DFT results

DFT-PBEsol run on CoZn4Zr (Pmma), substitutional copper on the cobalt site, x_Cu = 12.5% finished: density of states within about 0.4 eV of the Fermi level = 0.507 states/eV per atom
HISS run on Y2ScNiCu2Al3 (Amm2), Au substituting for Cu, 1 in 8 finished: density of states within about 0.4 eV of the Fermi level = 0.445 states/eV per atom
r2SCAN+D3(BJ)-ATM+SOC run on SnYZn (P6_3/mmc), substitutional lanthanum on the yttrium site (next to 6 Zn), substituted fraction x = 1/12 finished: density of states within about 0.4 eV of the Fermi level = 0.176 states/eV per atom
GFN1-xTB (tight binding) run on ordered Ge3.5Si2.5C (R3m), substitutional gallium on the germanium site (site 7 of 7), substituted fraction x = 1/21 finished: density of states within about 0.4 eV of the Fermi level = 0.132 states/eV per atom
DFT-PBEsol run on FeNi4Zn3 (P4/mmm), substitutional silver on the nickel site (next to 4 Fe, 4 Ni and 4 Zn), x_Ag = 12.5% finished: density of states within about 0.4 eV of the Fermi level = 0.537 states/eV per atom, spin polarisation near the Fermi level = -28.67 %, net spin moment of the cell = 6.436 μB, largest spin moment on one atom = 2.675 μB
DFT-HSE06 run on Al3LaMn (R-3m), substitutional magnesium on the manganese site, substituted fraction x = 1/7 (remark: doubtful: the average over energy may be far from the value at the Fermi level itself, and can even change the other way) finished: density of states within about 0.4 eV of the Fermi level = 0.214 states/eV per atom
r2SCAN+D3(BJ) run on Hf5Zr2N2 (C2/m), O substituting for N, 1 in 8 finished: density of states within about 0.4 eV of the Fermi level = 0.798 states/eV per atom
BEEF-vdW run on B3Ru2 (P6_3/mmc), substitutional sodium on the ruthenium site, substituted fraction x = 1/16 finished: density of states within about 0.4 eV of the Fermi level = 0.217 states/eV per atom
r2SCAN+rVV10 run on NbS4Te4W3 (Pm), substitutional scandium on the tungsten site (next to 1 S), substituted fraction x = 1/6 finished: density of states within about 0.4 eV of the Fermi level = 0.484 states/eV per atom
DFT-r2SCAN run on O9Ti5 (P-1), substitutional lanthanum on the titanium site (site 6 of 6), substituted fraction x = 1/10 finished: density of states within about 0.4 eV of the Fermi level = 0.412 states/eV per atom, spin polarisation near the Fermi level = 55.93 %, net spin moment of the cell = 2.971 μB, largest spin moment on one atom = 0.427 μB
DFT-HSE06 run on AgMgPdSr (R3m), substitutional copper on the palladium site, substituted fraction x = 1/8 finished: density of states within about 0.4 eV of the Fermi level = 0.356 states/eV per atom
DFT-HSE06 run on L12 Fe3Pt (Pm-3m) finished: density of states within about 0.4 eV of the Fermi level = 0.583 states/eV per atom, spin polarisation near the Fermi level = -73.91 %, largest spin moment on one atom = 3.238 μB; vs lab value: ordered moment 2.7 μB (for Fe)
DFT-r2SCAN run on CaCu5-type Pt5Sr, neutral missing platinum atom (8-fold site), cell size N_atoms = 36 finished: density of states within about 0.4 eV of the Fermi level = 0.678 states/eV per atom
DFT-r2SCAN run on ordered PtS0.2Se1.8 (P3m1) finished: density of states within about 0.4 eV of the Fermi level = 0.203 states/eV per atom
LAK run on ZrTi4NbN6 (P2/m) finished: density of states within about 0.4 eV of the Fermi level = 0.446 states/eV per atom
DFT-r2SCAN run on CN3Nb2W2 (P3m1), substitutional bismuth on the tungsten site (site 1 of 4), x_Bi = 25% finished: density of states within about 0.4 eV of the Fermi level = 0.268 states/eV per atom
MS-B86bl run on Al2BaLaO6 (Fm-3m), neutral missing oxygen atom, cell size N_atoms = 40 finished: density of states within about 0.4 eV of the Fermi level = 0.492 states/eV per atom
GFN1-xTB (tight binding) run on NbSe7TeW3 (P3m1), substitutional tantalum on the tungsten site (site 1 of 3), substituted fraction x = 1/9 finished: density of states within about 0.4 eV of the Fermi level = 0.523 states/eV per atom
mBEEF run on AlGa3N3P (P3m1) finished: density of states within about 0.4 eV of the Fermi level = 0.040 states/eV per atom
DFT-PBEsol run on CoFeNi4 (P3m1), substitutional ruthenium on the iron site, x_Ru = 11.1% finished: density of states within about 0.4 eV of the Fermi level = 1.376 states/eV per atom, spin polarisation near the Fermi level = -50.24 %, net spin moment of the cell = 55.78 μB, largest spin moment on one atom = 2.283 μB
rVV10 run on Co3Fe6NiPt2 (P4mm) finished: density of states within about 0.4 eV of the Fermi level = 0.949 states/eV per atom, spin polarisation near the Fermi level = -48.82 %, largest spin moment on one atom = 2.790 μB
HSE12 run on Ca3S8Sc3Zn (R-3m), substitutional nitrogen on the sulfur site (6-fold site), substituted fraction x = 1/16 finished: density of states within about 0.4 eV of the Fermi level = 0.133 states/eV per atom
DFT-r2SCAN run on L12 TiPt3 (Pm-3m), Cd substituting for Ti, 1 in 8 (remark: doubtful) finished: density of states within about 0.4 eV of the Fermi level = 0.399 states/eV per atom
DFT-HSE06 run on Mg8YZn4 (C2/m) finished: density of states within about 0.4 eV of the Fermi level = 0.280 states/eV per atom
DFT-PBEsol run on Co2Ge2Ni (Pmma), substitutional gold on the cobalt site (10-fold site), substituted fraction x = 1/12 finished: density of states within about 0.4 eV of the Fermi level = 0.697 states/eV per atom, spin polarisation near the Fermi level = -2.16 %, largest spin moment on one atom = 0.100 μB
r2SCAN+D3(BJ)+SOC run on NbS6SnTi (Cm), substitutional bismuth on the tin site, x_Bi = 25% finished: density of states within about 0.4 eV of the Fermi level = 0.303 states/eV per atom
DFT-PBEsol run on Ca3InNi8 (R3m), substitutional manganese on the nickel site (site 3 of 4), x_Mn = 4.17% finished: density of states within about 0.4 eV of the Fermi level = 0.833 states/eV per atom, spin polarisation near the Fermi level = -3.46 %, net spin moment of the cell = 4.052 μB, largest spin moment on one atom = 3.127 μB
SCAN run on Ni4CuIn (F-43m) (remark: not the ground state; doubtful) finished: density of states within about 0.4 eV of the Fermi level = 0.943 states/eV per atom
DFT-HSE06 run on Ge3In2N8Zn3 (Cmm2), neutral missing indium atom (site 1 of 2), cell size N_atoms = 32 (remark: doubtful: the cell, or its vacuum, may be too small for this result) finished: density of states within about 0.4 eV of the Fermi level = 0.075 states/eV per atom
DFT-HSE06 run on Y2Pt6P (C2/m), neutral Pt vacancy (next to 1 P), 36-atom cell finished: density of states within about 0.4 eV of the Fermi level = 0.316 states/eV per atom
r2SCAN+rVV10 run on filled beta-Mn-type Mo3NNi2, substitutional sulfur on the nitrogen site, substituted fraction x = 1/4 finished: density of states within about 0.4 eV of the Fermi level = 0.639 states/eV per atom
TM run on B3SnTa4 (P6_3/mmc) finished: density of states within about 0.4 eV of the Fermi level = 0.257 states/eV per atom